ZnSe in P6$_2$22, #180; PET-OMAD-S+D3(BJ) (machine-learned potential); volume: 19.4 Å³ per atom; vs lab value: ZnSe (F-43m): volume 22.76 Å³/atom (diffraction)
AgCuAl$_3$ in Cm, #8, +2.4% uniaxial deformation along [100]; PET-OMAD-S (machine-learned potential); volume: 15.1 Å³ per atom
SnSi$_3$ in R3m, #160, (0001) biaxial strain, ε = +1.5%; PET-OMAD-S (machine-learned potential); volume: 23.8 Å³ per atom
AgCuCl$_2$ in R-3m, #166; PET-OMat-S (machine-learned potential); volume: 19.1 Å³ per atom